Crystal  Symmetry  Case  measured  Theory  Calculated bandgap energy [eV]
CrSbF6  R-3  -  -  PBEsol0  5.23
NaAlH$_{4}$  Cmcm, No. 63  -  -  DD-RSH-CAM  8.02
CoSnCl$_{5}$F  P1, No. 1  -  -  HSE06 hybrid DFT  3.15
Cs$_{2}$SeI$_{4}$  I4/mmm, No. 139  -1.5% biaxial strain in the (001) plane  -  DD-RSH-CAM  3.50
zinc-blende InSb  F$\bar{4}$3m, No. 216  -  band gap 0.17 eV (sphalerite, 300 K, direct)  HISS  0.75
ordered Cd$_{0.5}$Zn$_{0.5}$S  I$\bar{4}$2d, No. 122  -  -  rev-vdW-DF2  1.34
ordered ZrAgAl$_{0.5}$Ga$_{0.5}$  P$\bar{6}$m2, No. 187  -  -  HSE06 hybrid DFT  0.00
CaInCl$_{3}$  Cmcm, No. 63  -  -  vdW-DF-cx  3.36
CeIrPt  Imma, No. 74  -  -  HSE06 hybrid DFT  0.00
β-TeO$_{3}$  -  +2% uniaxial strain along [0001]  unstrained TeO3 (VF3-type rhombohedral (phase I, beta-TeO3), R-3c): band gap 3.25 eV (powder)  HSE06 hybrid DFT  2.71
2H-MoTe$_{2}$  P6$_{3}$/mmc, No. 194  -  band gap 0.83 eV (2H hexagonal)  r2SCAN+rVV10+SOC  0.85
2H-NbS2  P63/mmc  +3% uniaxial strain along [11-20]  unstrained NbS2 (2H, P63/mmc): band gap 0 eV (a metal, no gap)  HSE06+D3(BJ)  0.00
BaMgAl2Si  Imm2  -  -  HSE06 hybrid DFT  0.00
InAsO4  I41/amd  -  -  DD-RSH-CAM  5.57
Cd3Zn3SeTe5  P3m1  at 0.5 GPa  -  HSE06 hybrid DFT  1.19
double perovskite Ba$_{2}$InTaO$_{6}$  -  -  -  GW (G0W0@HSE06)  6.44